First-principles data

Within DFT-LDA, Li7Pt2 intermetallic in No. 162 is found to have a DOS near E_F (about ±0.2 eV) of 0.476 states/eV per atom.
Within HSE06 hybrid DFT, BeMnTe2 in I-42d is found to have a net magnetic moment μ of 0.00 μB per atom.
Within DFT (PBEsol), FeMnAl2 in P4/mmm (remark: without LO-TO splitting) is found to have a highest Γ-point phonon frequency of 351 1/cm.
BaMoF6 (barium molybdenum fluoride) in No. 148 (+2.25% shear strain between [11-20] and [0001]) was studied in PET-OMat-S (machine-learned potential), where its E_strain equals 1.059 meV/atom and its shearing stress equals 0.655 GPa.
Bi2Si2O7 in C2/m (+1% biaxial strain in the (001) plane) was studied in DFT-LDA, where its electron band mass equals 0.80 mₑ.
Within BEEF-vdW, BeCd5S4Te2 in P3m1 is found to have a C44 of 12.24 GPa, a VRH Poisson's ratio of 0.350, a polycrystalline P-wave velocity of 3.725 km s⁻¹, a speed of sound (shear waves, polycrystal) of 1.790 km s⁻¹ and a Debye temperature (elastic) of 198.2 K.
SnZr3Se6Te2 in No. 156 (at 4.5 GPa) was studied in mBEEF, where its DOS near E_F (about ±0.4 eV) equals 0.212 states/eV per atom.
PdNb2Se6 (palladium niobium selenide) in No. 12 was studied in r2SCAN+D3(BJ), where its DOS near E_F (about ±0.2 eV) equals 0.152 states/eV per atom.
Pd5Li2Sb (palladium lithium antimonide) in No. 139 was studied in PET-OMat-S (machine-learned potential), where its K_0 equals 98 GPa.
Within PET-OMAD-S (machine-learned potential), MgCdZn4S6 in P3m1 is found to have a K_0 of 69 GPa.
Nb2MoO8 (niobium molybdenum oxide) in No. 12 (on the lattice of V2MoO8) was studied in HSE06 hybrid DFT, where its calculated band gap equals 0.82 eV.
S in No. 2 (at 0.5 GPa) was studied in r2SCAN+D3(BJ), where its average volume per atom equals 25.1 Å³ per atom. When S (Fddd) at ambient pressure is measured, the volume is 25.78 Å³/atom (diffraction).
Within DFT (PBEsol), CaGa2Po4 in I422 is found to have a DOS near E_F (about ±0.2 eV) of 0.059 states/eV per atom.
Ca5P8 (calcium phosphide) in No. 12 was studied in HSE06 hybrid DFT, where its average volume per atom equals 22.5 Å³ per atom.
Within r2SCAN meta-GGA, Ba2TcSe4 (barium technetium selenide) in No. 139 is found to have an average volume per atom of 28.1 Å³ per atom.
C10H8N2S2 in No. 14 (at 3 GPa) was studied in HSE06+D3, where its calculated smallest direct gap equals 3.676 eV and its reciprocal of the direction-averaged inverse hole effective mass equals 1.016 mₑ.
Within HSE06 hybrid DFT, chalcopyrite CdSnP2 in I-42d (+1% biaxial strain in the (100) plane) is found to have a calculated band gap of 1.18 eV. In experiments on unstrained CdSnP2 (I-42d), the band gap is 1.16 eV (300 K, reflectance spectra).
Within SOGGA, Sr2FeNbO6 in C2/m (remark: not the ground state) is found to have an E_f of -2.58 eV atom⁻¹.
Within WC, Ba2Lu2O5 (barium lutetium oxide) in No. 123 is found to have an electron band mass of 0.68 mₑ.
Ba2SrSn2O7 (barium strontium tin oxide) in No. 139 was studied in MS2 (remark: doubtful: it includes the strain energy of another functional's geometry), where its E_f equals -2.54 eV atom⁻¹.
Within r2SCAN meta-GGA, Ti2CoCu intermetallic in No. 139 is found to have an E_f of -0.08 eV atom⁻¹.
Within DD-r2SCANH, ZnGa2SnO6 (zinc gallium tin oxide) in No. 146 is found to have a lowest photon energy hν with α ≥ 10 μm⁻¹ of 5.784 eV, a 589 nm reflectivity of 9.235 %, an index of refraction n for 589 nm light of 1.873, an Im(ñ) at 589 nm of 0.000, an index of refraction n for 193 nm light of 2.148 and an Im(ñ) at 193 nm of 0.250.
Ag4Mg5Al intermetallic in No. 123 was studied in SCAN+rVV10 (remark: doubtful: it relaxed to a cell whose proportions differ from the given one's by over 8%), where its E_f equals -0.21 eV atom⁻¹.
Within r2SCAN meta-GGA, CaLaGaGe in Amm2 is found to have a speed of sound (shear waves, polycrystal) of 2.673 km s⁻¹ and a Debye temperature (elastic) of 295.7 K.
Within HSE06 hybrid DFT, CaSn2S3 (calcium tin sulfide) in No. 164 is found to have a lowest photon energy hν with α ≥ 10 μm⁻¹ of 2.283 eV, a 589 nm reflectivity of 36.05 %, an index of refraction n for 589 nm light of 3.989, an Im(ñ) at 589 nm of 0.246, an index of refraction n for 193 nm light of 1.313 and an Im(ñ) at 193 nm of 2.111.
C12H8N2Te4 in No. 2 (+1% biaxial strain in the (001) plane) was studied in rVV10, where its DOS near E_F (about ±0.4 eV) equals 0.106 states/eV per atom, its E_strain equals 0.218 meV/atom and its direction-averaged in-plane stress σ_ip (positive for tension) equals 0.251 GPa.
MnFeCoPd in I-4m2 was studied in PBEsol+DMFT (remark: not the ground state), where its maximum long-time d-shell magnetic moment in the paramagnetic phase equals 2.989 μB and its largest instantaneous d-electron local moment equals 3.313 μB.
Pu2O3 (plutonium oxide) in No. 164 (+2.4% uniaxial strain along [11-20]) was studied in r2SCAN meta-GGA, where its net magnetic moment μ equals 2.00 μB per atom.
Within r2SCAN+rVV10, BiTl2FeO6 (bismuth thallium iron oxide) in No. 146 (remark: not the ground state; doubtful) is found to have an electron band mass of 1.16 mₑ.
KBe4As3 (potassium beryllium arsenide) in No. 123 was studied in HSE06 hybrid DFT, where its E_f equals -0.35 eV atom⁻¹.
PdSiTe in No. 29 was studied in r2SCAN meta-GGA, where its E_f equals -0.29 eV atom⁻¹.
Na2TlInBr4 (sodium thallium indium bromide) in No. 74 was studied in DFT-LDA, where its reciprocal of the direction-averaged inverse hole effective mass equals 1.865 mₑ.